trigonal Nb3WS7Se (space group P3m1), +0.5% (0001) biaxial strain; PBE+D3(BJ); calculated band-gap energy 0.00 eV
orthorhombic Nb2Cr2SrO9 (space group Cmc21); PBE+U; volume 13.4 Å³ per atom
orthorhombic SnMgO2 (space group Imma); HSE06@PBE; calculated lowest direct bandgap 2.527 eV
orthorhombic In3NAs2 (space group Imm2), +3% (001) biaxial strain; WC; strain energy per atom 9.948 meV atom⁻¹; average in-plane stress (tensile positive) 2.191 GPa
FeNiB2 (space group Amm2), -1.2% uniaxial strain along [010]; LDA; lattice parameter along the a axis 3.017 Å; lattice constant b 2.773 Å; lattice parameter c 7.203 Å; ρ_calc 7.503 g/cc; average nearest-neighbor distance 1.944 Å; minimum first-shell coordination distance d_min of B 1.835 Å
cubic CoNb (space group Pm-3m); PBEsol; ρ_calc 8.977 g/cc; average nearest-neighbor distance 2.633 Å; lattice parameter along the a axis 3.040 Å; mean Nb-site bond distance (CN = 8) 2.633 Å
zinc-blende CdS (space group F-43m); PBE (remark: without LO-TO splitting); highest-frequency Γ mode without LO–TO splitting 216 cm⁻¹; vs measured: CdS (F-43m): highest zone-centre phonon = 246 cm⁻¹ (film, 4.1 nm, 100 K, in situ resonant Raman)
monoclinic TaCrTe4 (space group P2/m); LDA; volume 24.6 Å³ per atom
Co2InSb (space group C2/m), -4.5% biaxial strain in the (100) plane, other dimensions held; PET-OMAD-S (machine-learned potential); strain energy per atom 71.02 meV atom⁻¹; average in-plane stress (tensile positive) -17.63 GPa
trigonal ordered HgS0.5Te0.5 (space group P3m1), +1% (0001) biaxial strain; PBEsol; volume 30.3 Å³ per atom
cubic Cu (space group Fm-3m); GFN1-xTB (tight binding); volume 14.0 Å³ per atom; vs measured: volume = 11.81 Å³/atom (diffraction)
Janus SnSSe; HSE06; calculated band-gap energy 1.45 eV; vs measured: SnSSe (alloy, P-3m1): band gap = 1.59 eV (nanostructure, diffuse reflectance)
hexagonal MoTaS2Te2 (space group P-6m2), uniaxial strain ∥ [0001]: +0.8%; vdW-DF-cx; volume 21.7 Å³ per atom
w-AlN; revPBE (remark: without LO-TO splitting); highest-frequency Γ mode without LO–TO splitting 700 cm⁻¹; vs measured: AlN (F-43m): highest zone-centre phonon = 646 cm⁻¹ (film, infrared spectroscopic ellipsometry)
rhombohedral ordered In0.5Ga0.5P0.5As0.5 (space group R3m), uniaxial strain ∥ [0001]: +1.5%; GFN1-xTB (tight binding) (remark: without LO-TO splitting); highest-frequency Γ mode without LO–TO splitting 309 cm⁻¹
rock-salt PbTe (space group Fm-3m), +0.5% (001) biaxial strain; PBE0@PBE; calculated band-gap energy 1.61 eV; vs measured: unstrained PbTe (rock-salt, Fm-3m): band gap = 0.3 eV
CaPbZrTiO6 (space group P4mm); PBEsol; ρ_calc 6.146 g/cc; average nearest-neighbor distance 2.050 Å; lattice parameter along the a axis 3.951 Å; lattice parameter c 8.347 Å; mean Ca-site bond distance (CN = 12) 2.799 Å
orthorhombic VTiGe2Si2 (space group F222); PBEsol; volume 14.0 Å³ per atom
rhombohedral Ga2In5PAs6 (space group R3m), (0001) in-plane biaxial strain of +1.5%, no out-of-plane cell relaxation; PBEsol; calculated band-gap energy 0.00 eV
LaTiAl2O6 (space group P-3m1); r2SCAN; magnetization M 0.10 μB per atom
trigonal AgLiB2Si2 (space group P-3m1); PBE; volume 13.7 Å³ per atom
Sn2TiGeS4Se4 (space group C2); SCAN; CBM effective mass 0.86 m0
willemite-II Si3N4, uniaxial strain ∥ [001]: -1.5%; PBE; strain energy per atom 1.693 meV atom⁻¹; stress along the uniaxial loading direction (positive for tension) -3.602 GPa
monoclinic MgSiO3 (space group C2/m); PBE+D3(BJ); calculated lowest direct bandgap 4.745 eV; vs measured: MgSiO3 (enstatite, Pbca): band gap = 8.8 eV (300 K, normal-incidence specular reflectance)
ReMo2S5Se, ultrathin sheet; WC (remark: doubtful); workfunction 4.43 eV
PdSe2 (space group Pa-3), -1% uniaxial strain along [111]; PET-MAD-S 1.6 (machine-learned potential); volume 20.4 Å³ per atom; vs measured: unstrained PdSe2 (Pbca): volume = 21.20 Å³/atom (diffraction)
monoclinic ordered Sc2Se0.5Te2.5 (space group Cm); rev-vdW-DF2; formation energy -1.16 eV atom⁻¹
GaAl4P4As (space group R3m), at 4 GPa; PBEsol; εs 10.8
trigonal ordered SbTe0.5Se0.5 (space group P3m1); SevenNet-0+D3(BJ) (machine-learned potential); stiffness matrix element C44 16.82 GPa
tetragonal ZnPbSSe (space group P4/mmm); PBE; volume 23.6 Å³ per atom
orthorhombic Zn2Sr (space group Cmmm); PBEsol; DOS within ~0.4 eV of EF 0.697 states/eV per atom
trigonal ordered Ga0.5Al0.5N (space group P3m1), -1.5% (0001) biaxial strain; PBEsol; lattice parameter along the a axis 3.099 Å; lattice parameter c 5.134 Å; ρ_calc 4.850 g/cc; average nearest-neighbor distance 1.896 Å; minimum first-shell coordination distance d_min of Ga 1.917 Å; longest Ga–neighbour distance in the first coordination sphere 1.954 Å